Simulation summary

NaCdAuO₂ (I4mm) by r²SCAN+rVV10 → mean atomic volume 14.0 Å3/atom
C40 TaSi2 (P6422) by DFT (r2SCAN) → mean atomic volume 14.4 Å3/atom; vs experiment: volume = 14.47 Å³/atom (diffraction)